Computed values

[r²SCAN + Landauer transport] Σ57 (227)[1-10] symmetric tilt grain boundary in fcc Ir (remark: this method missed its lab check; may include another fault beside the boundary): area-specific resistance = 0.433 fΩ m², average electron reflection coefficient = 47.0 %, Landauer G/A = 1.085 ×10¹⁵ S/m²
[r²SCAN+rVV10] tetragonal (P42/nmc) ZrO2 co-doped with 6.25 at.% Ga and 6.25 at.% V (cation basis), stress-free, one quasi-random Zr28Ga2V2O64 cell (remark: the tetragonal cell is distorted, and is tetragonal only on average): average volume per cation = 33.65 Å³
[transition-state theory on optB88-vdW//r²SCAN+rVV10] a-WO3 surface (4.1 OH nm⁻²) representing the native oxide of tungsten, reaction O-[C3H9Si]* + MoCl5 → O-MoCl4* + [C3H9Si]Cl at a full inhibitor layer of (dimethylamino)trimethylsilane (bound by SiMe3(NMe2) + H* → SiC3H9* + C2H7N; 2.7 per nm²), 1.46 nm² cell, gas at 10 Pa (remark: not checked against measurements; a surface atom is drawn up, over an unknown barrier; an unconfirmed saddle; one patch of a glass that a learned potential made; with estimated vibrations): log10 of the net rate per site in s⁻¹ at 250 °C, ignoring competing reactions = -17.9, log10 of the net rate per site in s⁻¹ at 400 °C, ignoring competing reactions = -14.3, log10 of the net rate per site in s⁻¹ at 550 °C, ignoring competing reactions = -11.9
[r²SCAN+rVV10] monoclinic (P21/c) ZrO2 where Gd and Sc occupy 3.12% and 3.12% of the cation sites and compensating vacancies occupy 1.56% of the O sites, stress-free, one quasi-random Zr30GdScO63 cell: average Z*_Born(Gd) = 4.01 e, average Z*_Born(Zr) = 5.27 e, average Z*_Born(Sc) = 3.81 e, average Z*_Born(O) = -2.64 e
[DFT-r2SCAN] Ge:B (Fd-3m, [B] = 2.0×10²⁰ cm⁻³, 0.463% of Ge sites), periodic array of neutral dopants, at the undoped r2SCAN lattice, no spin-orbit coupling, conduction band edge taken at L (remark: not checked against measurements): Fermi energy below the valence band edge for jellium doping of the pure host to the same hole density = 0.153 eV
[a mean-field microkinetic model on RPBE//rev-vdW-DF2 (worse than guessing on published processes)] thermal ALD of Ru on Ru(0001) from Ru(chd)(CO)3, then O2, then H2, doses: 10 Pa for 2 s then 100 Pa for 10 s then 100 Pa for 10 s, with 5 s purges, chd: 1,3-cyclohexadiene (remark: this model missed its lab check; the model has no sink for the precursor's carbon, so any that stays limits growth; no growth of Ru, with solid RuO2 favoured; that may be false, as this functional puts deposition too far uphill): net growth per cycle of ruthenium at a deposition temperature of 100 °C = 0.00 atoms/nm²
[rev-vdW-DF2//r²SCAN+rVV10] fluorinated monoclinic HfO2(-111) surface at a F coverage of 18.3 nm⁻², ligand transfer F* + Ga(CH3)3 → CH3* + GaF(CH3)2, which hands CH3 to a top Hf atom (originally bonded to 5 F and 3 O), 1.31 nm² cell (remark: not checked against measurements; the starting site has a lower form; the surface is metastable, as it has a lower form): ΔE_ads before reaction (negative if bound) = -0.42 eV, reaction energy from the separated reactants to the separated products = 0.96 eV, reaction energy from the separated reactants to the adsorbed products, before desorption = 0.15 eV, desorption energy (E_des) of the gas-phase product = 0.81 eV
[DFT (LDA)] bilayer of H-MoSTe (S-Mo-Te from the bottom) on WSe2 sliding from AbA BaB to AbA CbC stacking, sites lettered from the bottom, anions in capitals, strained to a common lattice (remark: not checked against measurements; the LDA lacks long-range dispersion): AbA BaB interlayer binding energy = 13.56 meV Å⁻²
[harmonic transition-state theory on r²SCAN+rVV10//rev-vdW-DF2] reaction Ti(NH2)CpCl* → TiCpCl* + NH2* on N/Ti-terminated TiN(100) (remark: the same calculation in rev-vdW-DF2 missed its lab check on barriers): log10 kf(200 °C) in s⁻¹ = 0.6, log10 kf(300 °C) in s⁻¹ = 2.8, log10 kf(400 °C) in s⁻¹ = 4.3, 300 °C reverse rate constant per site at unit coverages, log10(k/s⁻¹) = 11.3
[r²SCAN+rVV10] pseudomorphic Rh on clean Ta-terminated θ-TaN(0001), 1 monolayer (remark: the slab's magnetism may be an artefact): vacuum level relative to the Fermi level = 4.10 eV, shortest adlayer–Ta(substrate) interatomic distance, first adlayer = 2.64 Å, first-layer Bader charge per atom = -0.58 e, top-layer spin magnetic moment per atom (Hirshfeld, absolute value) = 0.00 Bohr magnetons, first moment of the top layer's d-projected DOS relative to EF = -1.61 eV
[scalar-relativistic LDA] free pair of neutral helium and chlorine atoms, lowest electronic state found, relative to the separate atoms (remark: not checked against measurements): pair interaction energy at an interatomic distance of 0.05 Å = 7008.5 eV, pair interaction energy at an interatomic distance of 0.07 Å = 4487.1 eV, pair interaction energy at an interatomic distance of 0.1 Å = 2681.9 eV, pair interaction energy at an interatomic distance of 0.125 Å = 1891.9 eV, pair interaction energy at an interatomic distance of 0.15 Å = 1401.9 eV, pair interaction energy at an interatomic distance of 0.2 Å = 856.9 eV
[transition-state theory on HSE06-D3(BJ)//r²SCAN+rVV10 with a ωB97M-V cluster correction] a-SiO2 (4.1 OH/nm²), etch step (*O)3SiF + Cl2(g) → (*O)2SiClF + *OCl (Cl2 breaking the Si-O back bond), at the Si that starts bonded to F at 1.58, O at 1.60, O at 1.61 and O at 1.63 Å, whose 1.63 Å bond breaks, 1.45 nm² cell (remark: r2SCAN+rVV10 missed its lab check on barriers; a lower path may exist; one patch of a glass that a learned potential made; one site of one small amorphous model; the reference surface relaxed to a lower form; the surface is metastable, as it has a lower form): log10(r/s⁻¹) for barrier crossing per vacant site from the gas at 1 Torr and 25 °C = -55.3, log10(r/s⁻¹) for barrier crossing per vacant site from the gas at 1 Torr and 250 °C = -30.5, log10(r/s⁻¹) for barrier crossing per vacant site from the gas at 1 Torr and 600 °C = -17.1, log₁₀[k(25 °C)/s⁻¹] for reaction from the adsorbed complex = -52.4, log₁₀[k(250 °C)/s⁻¹] for reaction from the adsorbed complex = -24.7, log₁₀[k(600 °C)/s⁻¹] for reaction from the adsorbed complex = -9.9
[ωB97M-V without VV10//ωB97X-D3(BJ)] gaseous TiCpF, name: (cyclopentadienyl)fluorotitanium (remark: not checked against measurements): mean static electronic polarisability = 12.9 Å³
[B2GP-PLYP-D3(BJ)//ωB97X-D3(BJ)] gaseous Hf(MeCp)⁺, singlet, cation of: (methylcyclopentadienyl)hafnium (remark: a ground state's spin is unsure): triplet energy relative to the singlet (without ZPE) = 0.04 eV
[LAK ΔSCF on r²SCAN geometries] Ga-Zn-O in the amorphous phase (Ga:Zn at. ratio 2:1), O atom (of a hydroxyl; neighbours Ga at 1.95 Å (which has 5 O), Zn at 2.10 Å (4 O), Zn at 2.10 Å (5 O); H at 1.000 Å; 1.0 Å from the defect) at interstitial H (charge +1; as a hydroxyl; nearest metals Ga at 2.4 Å, Zn at 2.5 Å, Zn at 2.5 Å, Ga at 2.7 Å and Ga at 2.8 Å) (remark: a learned potential made the glass; without the cell's charged background, about 0.2 eV higher per unit of positive charge): O 1s binding energy relative to the average for oxygen in the defect-free film = 1.74 eV
[r²SCAN+rVV10] rock salt Al0.67Sc0.33N with Hf on 12.5% of the cation sites and compensating vacancies on 4.17% of the cation sites, stress-free, one quasi-random Al24Sc16Hf6N48 cell: mean Bader charge on Al atoms = 2.52 e, mean Bader charge on Sc atoms = 1.89 e, mean Bader charge on Hf atoms = 2.38 e, mean Bader charge on N atoms = -2.19 e
[ωB97M-V/SMD//B3LYP-D4] the aqueous cleavage of the Si-O bond of Si(OH)2F-OSiH3 (a cluster model of SiO2) by H2F3⁻, 3 further explicit waters, etchant at 1 mol/L, associative path (remark: this method missed its lab check): overall free-energy barrier ΔG‡ (25 °C, largest climb from the reactants or any earlier minimum) = 31.8 kJ/mol, lg(k/s⁻¹) per bond from Eyring theory at 25 °C and c(etchant) = 1 mol/L = 7.2, log_10 of the per-bond second-order Eyring rate constant (M⁻¹ s⁻¹) at 25 °C in the dilute limit = 7.2
[transition-state theory on RPBE//r²SCAN+rVV10] GaN(000-1) surface with hydrogen adatoms, reaction In(CH3)3(g) + H* → In(CH3)2* + CH4(g) (exchange with a surface group; the molecule's C atom bonds to the surface group's H atom, and the rest of the molecule stays on the surface) at a surface N atom, H on three top atoms in four, 1.05 nm² cell (remark: not checked against measurements): log10(rate/s⁻¹) per free site from the gas at 1 Torr, 700 °C = -3.8, log10(rate/s⁻¹) per free site from the gas at 1 Torr, 900 °C = -3.1, log10(rate/s⁻¹) per free site from the gas at 1 Torr, 1100 °C = -2.5, lg(k/s⁻¹), adsorbed state → TS, at 700 °C = 8.0, lg(k/s⁻¹), adsorbed state → TS, at 900 °C = 9.1, lg(k/s⁻¹), adsorbed state → TS, at 1100 °C = 9.8
[RPBE] hcp elemental lead: unit-cell parameter a = 3.584 Å, c-axis length = 5.965 Å [observed: a = 3.48, c = 5.59 Å (diffraction)]
[DD-RSH-CAM] YAG (yttrium aluminium garnet), yttrium-site carbon (C_Y) (remark: the host's gap may be too wide; this method missed its lab check): (+/0) charge transition level above the VBM = 4.96 eV, (+/0) charge transition level below the CBM = 3.13 eV, (0/−) charge transition level above the VBM = 5.46 eV, (0/−) charge transition level below the CBM = 2.63 eV, (−/2−) charge transition level above the VBM = 6.32 eV, (−/2−) charge transition level below the CBM = 1.77 eV
[DFT-r2SCAN] N at the Σ5 (001) twist grain boundary in bcc Mo, most stable interstitial site, one solute atom per 0.99 nm² (remark: this method missed its lab check): solute trapping energy relative to an interstitial site in bulk Mo, negative if trapped = -2.70 eV
[DFT-r2SCAN] zinc monoselenide (ZnSe) in F-43m, cleavage along the (110) plane, cut between atomic planes 2.00 Å apart, with Zn and Se outermost on both sides: tensile stress across the cleavage plane when rigidly opened by 1.4 Å = 6.58 GPa, tensile stress across the cleavage plane when rigidly opened by 1.9 Å = 2.83 GPa, tensile stress across the cleavage plane when rigidly opened by 2.6 Å = 1.08 GPa, tensile stress across the cleavage plane when rigidly opened by 3.6 Å = 0.23 GPa
[DFT-PBEsol] Co6 cluster on Rh(111), lowest flat-lying form: shortest Co-Co distance in the cluster = 2.37 Å, minimum distance to surface Rh atoms = 2.38 Å, Bader net charge on the supported cluster (positive = electron-deficient) = 1.03 e, net spin magnetization of the cluster by Hirshfeld partitioning = 11.7 Bohr magnetons, adhesion energy from a single-point free-cluster reference at the supported geometry (positive if bound) = 14.72 eV
[rev-vdW-DF2] reaction NH3* + Br* → NH2* + HBr* on Si-terminated ZrSi2(021) (axes c < a < b): N-H bond length in the transition state (breaking bond) = 1.70 Å, H···Br distance in the TS geometry (bond making) = 1.53 Å, rigid-slab imaginary frequency at the first-order saddle point, given as a positive number = 281 cm^-1, transition-state net Bader charge of the adsorbate = -0.75 e, ZPE difference between transition state and initial state = -0.17 eV
[RPBE on r²SCAN+rVV10 geometries] polar Pca2_1 Hf0.5Zr0.5O2(001) slab between the (110) faces of two tungsten electrodes shorted together, 8 cation planes thick, ordered alloy, bcc W strained to fit the film, abrupt single-domain model, polarization counted from cubic fluorite, with 1/2 O removed and 1/2 N added for each outermost cation at its top interface, polarized away from the top interface (remark: not checked against measurements): change in conduction band offset at the top electrode relative to the stoichiometric interface = 0.05 eV
[PBE0-D3(BJ)//ωB97X-D3(BJ)] gas-phase dissociative ionization e⁻ + AlH(NMe3) → AlH⁺ + NMe3 + 2 e⁻ (remark: not checked against measurements): 0 K thermochemical threshold energy = 8.88 eV
[r²SCAN-D4//ωB97X-D3(BJ)] process SeHF(g) + e⁻ → SeH(g) + F⁺(g) + 2e⁻ (remark: not checked against measurements): 0 K thermochemical threshold energy = 20.78 eV
[CCSD(T)//PBE0-D3(BJ)] gas-phase reaction Sn(iPr)(NMe2)3 + HF → SnF(NMe2)3 + C3H8 (remark: not checked against measurements; the barrier from the reactants' complex may be much higher): single-step enthalpy of the transition state relative to separated reactants at 298 K = 98.9 kJ/mol
[HSE06 ΔSCF on r²SCAN geometries] amorphous In-Ga-Zn oxide (In:Ga:Zn = 4:2:3), In atom (with a share of the trapped electrons; neighbours O at 2.08, 2.19, 2.20 and 2.34 Å; nearest metal In at 2.81 Å; 2.25 Å from the defect) at an O vacancy (charge 0; the missing O was bonded to 4 In; nearest metals In at 2.2 Å, In at 2.2 Å, In at 2.4 Å, In at 2.4 Å and In at 3.1 Å) (remark: not checked against measurements; a learned potential made the glass): In 3d binding energy relative to the average for indium in the defect-free film = 0.08 eV
[PBE0-D3(BJ)//ωB97X-D3(BJ)] gaseous BH2Br, name: bromoborane (remark: not checked against measurements): EA (vertical) = 0.17 eV, adiabatic electron affinity (EA_a) = 0.38 eV, vertical detachment energy of the anion = 0.92 eV
[DFT-r2SCAN] amorphous multicomponent oxide with In, Ga and Zn cations in a mole ratio of 1:1:2, O atom (bonded to 1 In, 1 Ga and 2 Zn; 3.89 Å from the defect) at an O vacancy (charge +2; the missing O was bonded to 1 In, 1 Ga and 2 Zn; nearest metals Zn at 2.4 Å, In at 2.5 Å, Zn at 2.7 Å, Zn at 2.9 Å and Ga at 3.0 Å) (remark: such values missed their lab check; a learned potential made the glass; includes a lasting rearrangement of the glass): C_Q(¹⁷O) = -1.89 MHz, asymmetry parameter of the nuclear quadrupole interaction = 0.71
[r²SCAN+rVV10] chlorine-passivated germanium (110) surface, reaction H(g) + Cl* → HCl(g) (abstraction by a radical) at a surface Ge atom, 1.36 nm² cell (remark: this method missed its lab check on barriers; includes the strain of a crowded layer): activation energy with respect to the adsorbed reactant = 0.05 eV, saddle-point energy relative to the separated reactants = -0.07 eV, ΔE‡_rev (adsorbed products) = 1.66 eV, overall activation energy, largest rise from any state to a later one, with desorption included = 0.31 eV